Simulation summary

When KRuO4 (I41/a) is measured, the volume is 17.03 Å³/atom (diffraction). According to PET-OMat-S (machine-learned potential), KRuO4 in I41/a has a cell volume per atom of 18.1 Å3/atom.
At the DFT-LDA level, orthorhombic ordered Si₀.₅Sn₀.₅ in Pmma, No. 51 shows a cell volume per atom of 26.1 Å3/atom.
According to GGA-PBEsol, orthorhombic HAlS₂ in Pnma, No. 62 (remark: doubtful) has a cell volume per atom of 16.1 Å3/atom.
At the PET-OMAD-S+D3(BJ) (machine-learned potential) level, trigonal ordered In₀.₇₅Ga₀.₂₅Se in P3m1, No. 156 shows a cell volume per atom of 26.3 Å3/atom.
At the GGA-PBEsol level, rhombohedral LiLaO₂ in R-3m, No. 166 shows a cell volume per atom of 14.0 Å3/atom.
According to MACE-MPA-0 (machine-learned potential), rhombohedral TaAl in R-3m, No. 166 has a cell volume per atom of 17.2 Å3/atom.
According to GGA-PBEsol, tetragonal Fe₂Co₃Ni₃ in P4mm, No. 99 (+4.5% biaxial strain in the (110) plane) has a cell volume per atom of 11.2 Å3/atom.
Experiment gives NaH (Fm-3m) a volume of 14.53 Å³/atom (diffraction). According to GGA-PBEsol, NaH in Fm-3m has a cell volume per atom of 13.8 Å3/atom.
At the r2SCAN meta-GGA level, monoclinic Mg₂InVO₆ in Cc, No. 9 (+2% biaxial strain in the (001) plane) shows a cell volume per atom of 12.1 Å3/atom.
According to PET-OMAD-S+D3(BJ) (machine-learned potential), Cs5RbBr6 in P2/m has a cell volume per atom of 34.9 Å3/atom.
At the GGA-PBEsol level, hexagonal CaMg₄Y in P-6m2, No. 187 (+1.6% biaxial strain in the (0001) plane) shows a cell volume per atom of 26.9 Å3/atom.
When unstrained GaAs (F-43m) is measured, the volume is 22.59 Å³/atom (diffraction). According to SevenNet-0 (machine-learned potential), zinc-blende GaAs in F-43m (+1.6% uniaxial strain along [110]) has a cell volume per atom of 23.9 Å3/atom.
According to GGA-PBEsol, tetragonal Fe₅Co₄Ni in P4/mmm, No. 123 has a cell volume per atom of 11.0 Å3/atom.
At the GGA-PBE level, hexagonal LiZnB₂ in P-6m2, No. 187 (at 6 GPa) shows a cell volume per atom of 9.9 Å3/atom.
In experiments on Cu (Fm-3m), the volume is 11.81 Å³/atom (diffraction). At the GGA-PBEsol level, fcc copper shows a cell volume per atom of 11.3 Å3/atom.
According to PET-OMat-S (machine-learned potential), tetragonal ordered PbHf₀.₅Ti₀.₅O₃ in P4mm, No. 99 has a cell volume per atom of 13.8 Å3/atom.
According to DFT-LDA, tetragonal tantalum arsenide (TaAs) in I4₁md, No. 109 has a cell volume per atom of 16.8 Å3/atom.
Experimentally, unstrained PbSe (Fm-3m) has a volume of 28.45 Å³/atom (120 K, diffraction). According to r2SCAN meta-GGA, rock-salt lead selenide in Fm-3m, No. 225 (-1.6% biaxial strain in the (001) plane) has a cell volume per atom of 28.6 Å3/atom.
According to r2SCAN meta-GGA, Pt3IrSi4 in Cm has a cell volume per atom of 14.8 Å3/atom.
In the lab, VP2O7 (P21) shows a volume of 12.38 Å³/atom (diffraction). At the SevenNet-0 (machine-learned potential) level, monoclinic VP₂O₇ in P2₁, No. 4 shows a cell volume per atom of 13.3 Å3/atom.
Experiment gives MgGeO3 (C2/c) a volume of 10.88 Å³/atom (293 K, diffraction). According to LAK, MgGeO3 in Cm has a cell volume per atom of 11.0 Å3/atom.
At the r2SCAN meta-GGA level, Sn2Si4CGe5 in P3m1 shows a cell volume per atom of 21.8 Å3/atom.
In the lab, Ru (P63/mmc) shows a volume of 13.57 Å³/atom (diffraction). According to GGA-PBEsol, cubic ruthenium (Ru) in Fm-3m, No. 225 has a cell volume per atom of 13.4 Å3/atom.
Experimentally, unstrained NiSi (Pnma) has a volume of 12.09 Å³/atom (diffraction). At the GGA-PBE level, MnP-type NiSi in Pnma (-2% biaxial strain in the (001) plane) shows a cell volume per atom of 12.0 Å3/atom.